DFT results

Formula	Symmetry	Case	Method	Remark	Result	measured
Cu3Au-type Pd₃Sn	-	-0.5% uniaxial strain along [111]	PBEsol	-	volume 15.7 Å³/atom	unstrained Pd3Sn (Pm-3m): volume 15.71 Å³/atom (diffraction)
orthorhombic tridymite (SiO₂)	C222₁	+2% biaxial strain in the (001) plane	PBE+D3(BJ)	-	volume 14.0 Å³/atom	unstrained SiO2 (C2221): volume 15.08 Å³/atom (diffraction)
KGe₃P₃	Pmc2₁	-	PBE	-	energy of formation -0.24 eV/atom	-
Al2AsSb	P-4m2	-	PBE	-	hole mass (harmonic mean over directions) 0.175 m_e; shear modulus (Hill average) 33.46 GPa; Young's modulus (Hill average) 83.97 GPa; elastic constant C11 108.0 GPa; elastic constant C12 21.91 GPa	-
La₂RuAlO₆	R3̄	-1.5% uniaxial strain along [0001], other dimensions held	PBEsol	-	net moment 0.10 μB/atom	-
Ge₅S₄Se₆	P3̄m1	+1.2% biaxial strain in the (0001) plane	rev-vdW-DF2	-	strain normal to the (0001) plane -1.162 %	-
YSc₆InN₈	Pmm2	+0.75% biaxial strain in the (001) plane	PBE	-	mean electron mass 0.28 m_e	-
BaPbZr₂O₆	Pmm2	-	PBEsol	-	hole mass (harmonic mean over directions) 0.702 m_e	-
TiSi4C5	R3m	-2% biaxial strain in the (0001) plane	PBEsol	-	mean electron mass 1.12 m_e	-
GaAlNP	P3m1	at 6 GPa	PBEsol0	doubtful: the run may have ended in a false, metastable or unconverged electronic or spin state	calculated band gap 0.82 eV	-
LaTeCl	P4/nmm	-1.2% uniaxial strain along [110]	r2SCAN	-	mean transverse strain 0.280 %	-
SnCl₂	-	ultrathin sheet	PBE	-	electron affinity 4.39 eV	-